When monoclinic titanium platinum silicide Ti3PtSi4 (Pm) ((001) in-plane biaxial strain of +1%) is calculated with DFT (PBEsol), the lattice constant a is 4.973 Å, the lattice constant b is 3.752 Å, the lattice constant c is 6.246 Å, the density is 6.431 g/cm³, the mean distance to the nearest neighbour is 2.479 Å and the shortest distance from Si to its first shell of neighbours is 2.443 Å.
When chalcopyrite MgSiN2 (+2% uniaxial deformation along [110]) is calculated with DFT (PBEsol), the lattice constant a is 4.662 Å, the lattice constant c is 7.841 Å, the density is 3.134 g/cm³, the mean distance to the nearest neighbour is 1.842 Å, the shortest distance from Mg to its first shell of neighbours is 2.103 Å and the longest distance from Mg to its first shell of neighbours is 2.113 Å. When unstrained MgSiN2 (Pna21) is measured, the density is 3.12 g/cm³ (X-ray density, X-ray powder diffraction).
We ran r2SCAN+D3(BJ) on Mo2SSe3 (Pmn21) (-1.6% biaxial strain in the (001) plane) and found that its lattice constant a is 3.216 Å, its lattice constant b is 5.566 Å, its lattice constant c is 12.96 Å, its density is 6.599 g/cm³, its mean distance to the nearest neighbour is 2.452 Å and its shortest distance from S to its first shell of neighbours is 2.389 Å.
We ran r2SCAN meta-GGA on orthorhombic SnGeSi2O8 (Cmm2) ((001) in-plane biaxial strain of -2%) and found that its lattice constant a is 6.001 Å, its lattice constant b is 6.141 Å, its lattice constant c is 5.827 Å, its density is 5.808 g/cm³, its mean distance to the nearest neighbour is 1.807 Å and its shortest distance from O to its first shell of neighbours is 1.768 Å.
When orthorhombic Ag3PS4 (Pmn21) is calculated with r2SCAN meta-GGA, the lattice constant a is 7.617 Å, the lattice constant b is 6.933 Å, the lattice constant c is 6.455 Å, the density is 4.703 g/cm³, the mean distance to the nearest neighbour is 2.228 Å and the shortest distance from P to its first shell of neighbours is 2.042 Å. When it is measured, a = 7.647, b = 6.858, c = 6.506 Å (diffraction, on the paper's own axes).
We ran PBE+D3(BJ) on hexagonal Al2SeS (P-6m2) ((0001) in-plane biaxial strain of +2.25%) and found that its lattice constant a is 3.718 Å, its lattice constant c is 15.79 Å, its density is 2.900 g/cm³, its mean distance to the nearest neighbour is 2.405 Å, its shortest distance from Se to its first shell of neighbours is 2.449 Å and its longest distance from Se to its first shell of neighbours is 2.449 Å.
When a sheet of ZrS2 is calculated with r2SCAN meta-GGA, the lattice constant a is 3.688 Å, the mean distance to the nearest neighbour is 2.568 Å and the height between the outermost atoms is 2.872 Å.
We ran DFT (PBE) on rhombohedral lanthanum yttrium oxide La5YO9 (R3) ((0001) in-plane biaxial strain of +3.6%) and found that its lattice constant a is 6.991 Å, its lattice constant c is 17.60 Å, its density is 6.203 g/cm³, its mean distance to the nearest neighbour is 2.390 Å, its shortest distance from La to its first shell of neighbours is 2.323 Å and its longest distance from La to its first shell of neighbours is 2.874 Å.
When WMoSe2Te2 (P21/m) is calculated with PBE+D3(BJ), the lattice constant a is 6.258 Å, the lattice constant b is 3.310 Å, the lattice constant c is 13.23 Å, the density is 8.507 g/cm³, the mean distance to the nearest neighbour is 2.611 Å and the β of the conventional cell is 99.17 °.
When Ga3Al3N5As (Cm) (-1% biaxial strain in the (010) plane) is calculated with DFT (PBE), the lattice constant a is 12.20 Å, the lattice constant b is 3.323 Å, the lattice constant c is 7.798 Å, the density is 4.747 g/cm³, the mean distance to the nearest neighbour is 1.978 Å and the shortest distance from Ga to its first shell of neighbours is 1.960 Å.
When monoclinic indium gallium aluminum nitride InGa4AlN6 (Cm) ((010) in-plane biaxial strain of -2%) is calculated with DFT (PBEsol), the lattice constant a is 11.66 Å, the lattice constant b is 3.269 Å, the lattice constant c is 7.534 Å, the density is 6.050 g/cm³, the mean distance to the nearest neighbour is 1.924 Å and the shortest distance from Ga to its first shell of neighbours is 1.902 Å.
When trigonal lanthanum scandium oxide LaScO3 (P3m1) (pressurized to 6 GPa) is calculated with DFT (PBEsol), the lattice constant a is 3.648 Å, the lattice constant c is 5.630 Å, the density is 5.935 g/cm³, the mean distance to the nearest neighbour is 2.164 Å, the shortest distance from La to its first shell of neighbours is 2.300 Å and the longest distance from La to its first shell of neighbours is 2.648 Å. Experimentally, LaScO3 (perovskite, Pnma) at ambient pressure has a density of 5.786 g/cm³ (from unit-cell volume).
We ran DFT (PBE) on orthorhombic cadmium cobalt oxide CdCoO2 (Pmmm) and found that its lattice constant a is 3.219 Å, its lattice constant b is 3.266 Å, its lattice constant c is 4.538 Å, its density is 7.079 g/cm³ and its mean distance to the nearest neighbour is 2.269 Å.
We ran DFT (PBEsol) on CsLaTi2S6 (P-6m2) (at 4.5 GPa) and found that its lattice constant a is 6.413 Å, its lattice constant c is 5.550 Å, its density is 4.704 g/cm³, its mean distance to the nearest neighbour is 2.545 Å, its shortest distance from S to its first shell of neighbours is 2.371 Å and its longest distance from S to its first shell of neighbours is 2.393 Å.
We ran DFT (PBE) on trigonal intermetallic Li3Ag5 (P3m1) and found that its lattice constant a is 2.943 Å, its lattice constant c is 18.58 Å, its density is 6.675 g/cm³ and its mean distance to the nearest neighbour is 2.813 Å.
We ran r2SCAN meta-GGA on trigonal sodium thorium nitride Na2ThN2 (P-3) (pressurized to 6 GPa) and found that its lattice constant a is 6.502 Å, its lattice constant c is 6.073 Å, its density is 6.857 g/cm³, its mean distance to the nearest neighbour is 2.457 Å and its mean distance from the Na site to its 2 nearest neighbours is 2.450 Å.